According to DFT-PBE, ordered Si₀.₅Sn₀.₅ (space group P3̄m1) has a unit cell dimension a of 4.213 angstrom, a c of 7.188 angstrom, a calculated density of 4.413 g/cc and an average nearest-neighbor distance of 2.569 angstrom.
At the DFT (LDA) level, Sn2CSi5 (space group P-42m) shows an electronic density of states near the Fermi level (within about 0.2 eV) of 0.260 states/eV per atom.
At the DFT-PBE level, WNbCo₆ (space group P6̄m2) (at 20 GPa) shows a unit cell dimension a of 5.015 angstrom, a c of 4.027 angstrom, a calculated density of 11.93 g/cc, an average nearest-neighbor distance of 2.431 angstrom and an average of the 12 shortest interatomic distances from the Nb site of 2.515 angstrom.
At the PBE0@PBE level, MgZnAl4O8 (space group F-43m) shows a theoretical direct gap E_g,dir of 6.889 eV.
At the DFT-PBEsol level, Cd₄Zn₂S₃Se₃ (space group P3m1) (+3% shear strain between [11-20] and [0001]) shows a theoretical energy band gap of 0.63 eV.
At the DFT-PBEsol level, FePt2Ni (space group P4/mmm) shows a magnetic moment of 1.16 μB per atom.
At the MACE-MPA-0 (machine-learned potential) level, CoPd₃Cu₂Sn₆ (space group P3̄m1) shows an elastic constant C44 of 43.98 GPa.
According to AM05, Li₃AlH₆ (space group R3̄) (+3% uniaxial strain along [0001]) has a theoretical direct gap E_g,dir of 3.610 eV.
At the DFT-r2SCAN level, Hf₅NbN₆ (space group P3̄m1) (+1% biaxial strain in the (0001) plane, other dimensions held) shows an electronic density of states near the Fermi level (within about 0.4 eV) of 0.311 states/eV per atom, a strain energy of 4.401 meV per atom and an avg. in-plane stress (+ = tension) of 6.440 GPa.
According to DFT-r2SCAN, Sr₂BiTaO₆ (space group Pmm2) (remark: doubtful) has a hole conductivity effective mass (directional harmonic mean) of 1.135 mₑ.
At the DFT-PBEsol level, Ga3AlO6 (space group R3) (+1.2% uniaxial strain along [11-20]) shows a CBM effective mass of 0.27 mₑ.
As measured, Si3N4 (P63/m) has a volume of 10.39 Å³/atom (200 K, diffraction). According to non-SCC DFTB (tight binding), beta-Si₃N₄ (space group P6₃/m) (started as P63/m) has a volume of 10.5 A^3/atom.
According to DFT-PBE, corundum-type Rh₂O₃ (+1.5% biaxial strain in the (10-10) plane) has a volume of 11.1 A^3/atom.
At the DFT (LDA) level, a sheet of HfZrN2Br2 (+3% uniaxial strain in its plane, at right angles to a shortest lattice vector) shows a theoretical energy band gap of 1.74 eV.
At the PET-OMat-S (machine-learned potential) level, HfTiNbRuN4 (space group P2/m) shows a K_0 of 267 GPa.
At the r2SCAN+D3(BJ) level, CsTlBrF₂ (space group Imm2) shows a volume of 27.1 A^3/atom.
At the DFT-PBE level, PtPdSi₂ (space group Pmc2₁) (+3.6% biaxial strain in the (010) plane, other dimensions held) (remark: doubtful) shows a strain energy of 38.48 meV per atom.
According to DFT (LDA), Pt2Mo-type MoNi2 (space group Immm) (+2% biaxial strain in the (001) plane) has an electronic density of states near the Fermi level (within about 0.2 eV) of 0.722 states/eV per atom and a mean Fermi speed of 3.928 10⁵ m/s.
At the DFT-PBEsol level, Zr₆FeTe₂ (space group P6̄2m) (-1.5% biaxial strain in the (0001) plane) shows an electronic density of states near the Fermi level (within about 0.2 eV) of 0.955 states/eV per atom.
According to DFT-r2SCAN, CaMnF₅ (space group C2/c) has a theoretical E_g sampled on the k-grid (possibly larger than the full-zone gap, set to 0 when less than 0.1 eV) of 1.28 eV.
At the AM05 level, Y₅AlN₆ (space group P6̄m2) shows a theoretical energy band gap of 0.79 eV.
At the HSE06@PBE level, ordered W₀.₇₅Mo₀.₂₅O₃ (space group I4mm) (-2.4% uniaxial strain along [110], other dimensions held) shows a theoretical energy band gap of 2.00 eV.
At the PBEsol+U level, Co₂WMoO₈ (space group P2) shows a magnetic moment of 0.50 μB per atom.
At the DFT (LDA) level, Co₆PtNi (space group P4/mmm) shows an electronic density of states near the Fermi level (within about 0.2 eV) of 1.176 states/eV per atom, a near-E_F spin polarization of -62.92 % and a largest local spin magnetic moment μ_spin of 1.695 μB.
According to DFT-PBE, HfZr₂N₃ (space group P2₁/m) (+0.5% uniaxial strain along [100]) has an electronic density of states near the Fermi level (within about 0.4 eV) of 0.313 states/eV per atom, a strain energy of 0.309 meV per atom and a uniaxial stress (tension positive) of 1.762 GPa.
At the DFT-PBEsol level, Ca₂SnTiO₆ (space group P4/mmm) (remark: doubtful) shows a hole conductivity effective mass (directional harmonic mean) of 1.142 mₑ.
According to r2SCAN+D3(BJ), a freestanding sheet of ordered GaSe₀.₂₅S₀.₇₅ (+1.6% uniaxial strain in its plane, at right angles to a shortest lattice vector) has a strain energy of 1.616 meV per atom and a 2D uniaxial stress σ (positive in tension) of 1.284 N/m.
According to optB88-vdW, ordered Hf₀.₅Ti₀.₅O₂ (space group Pmmn) (at 8 GPa) has a CBM effective mass of 0.94 mₑ.
According to DFT-PBE, Sc2GaAlN4 (space group Cm) has a volume of 10.4 A^3/atom.
According to BLYP+D3, InAlO₃ (space group R3c) (+1% biaxial strain in the (11-20) plane) has a hole conductivity effective mass (directional harmonic mean) of 2.675 mₑ.
At the DFT-PBE level, CuGa₂Al₃O₈ (space group Cm) shows a volume of 11.2 A^3/atom.
According to DFT-PBE, ordered TiSi₀.₅Ge₀.₅ (space group C2/m) (-1% biaxial strain in the (001) plane) (remark: without LO-TO splitting) has a maximum zone-center phonon frequency (no LO-TO splitting) of 344 1/cm.